DFT results

DFT-PBE run on Sc2GaN3 (P-3m1), neutral O interstitial, 24-atom cell finished: largest shift of a host atom = 0.593 Å
DFT-PBE run on Ge4Si3C (11-20) surface (P3m1, #156), 9.5 Å film finished: mean distance to the nearest neighbour = 2.237 Å, distance between the film's outermost nuclei = 8.555 Å, shortest distance between two atoms = 1.883 Å
DFT-PBEsol run on TiGeSi (0 0 1) surface (P2/c, #13), 4.3 Å film finished: work function = 3.99 eV
hybrid DFT (HSE06) run on ordered AlP0.4As0.6 (1 0 0) surface (I-4m2, #119), 5.9 Å film finished: electron affinity = 4.99 eV
DFT-PBEsol run on hexagonal Ni2P (10-10) surface, 20.1 Å film finished: surface energy = 1.46 J/m2
DFT-PBEsol run on Rb5CsO6 (Imm2, #44) finished: bulk modulus = 28 GPa
PBE+D3(BJ) run on Sb2S3 (Pnma, #62) finished: volume = 23.4 Å³/atom; vs experiment: volume 24.37 Å³/atom (diffraction)
DFT (r2SCAN) run on MoNbCSi (P3m1, #156), substitutional boron impurity at the carbon site (B_C), 11.1% B (remark: doubtful: the average over energy may be far from the value at the Fermi level itself, and can even change the other way) finished: density of states within about 0.4 eV of the Fermi level = 0.588 states/eV per atom
DFT (r2SCAN) run on bcc Ta, neutral lattice vacancy (v_Ta), 32-atom cell, from the pure elements finished: defect formation energy = 3.03 eV; vs experiment: Ta (bcc, Im-3m): vacancy formation energy 2.8 eV
DFT (r2SCAN) run on cubic TiH2 (1 1 0) surface, 7.8 Å film finished: density of states within about 0.2 eV of the Fermi level = 0.453 states/eV per atom
PBE+D3(BJ) run on ordered W0.5Mo0.5Se2 (P-3m1, #164), substitutional niobium impurity at the tungsten site (Nb_W), 16.7% Nb finished: lattice constant a = 3.292 Å, lattice constant c = 25.30 Å, mean distance from the doped site to its 6 nearest neighbours = 2.565 Å, change in volume per atom = 0.247 %
rVV10 run on Zr3PtS4Te4 (Pm), neutral Pt-on-Zr antisite (site 1 of 3), 24-atom cell finished: density of states within about 0.4 eV of the Fermi level = 0.255 states/eV per atom
DFT-PBE run on HgZnS2 (R3m) finished: calculated widest gap near the Fermi level = 0.344 eV, calculated gap between filled and empty levels = 0.344 eV
WC run on GeCSi4 (1 1 0) surface (P-1, #2), 13.8 Å film (remark: doubtful: it includes the strain energy of another functional's geometry) finished: surface energy = 1.92 J/m2
SCAN run on ordered W0.5Mo0.5Te2 (Pm, #6), 2D sheet, 2 layers finished: calculated band gap = 0.00 eV
DFT-PBEsol run on Al2GaP3 (11-20) surface (P3m1, #156), 5.8 Å film finished: electron affinity = 5.15 eV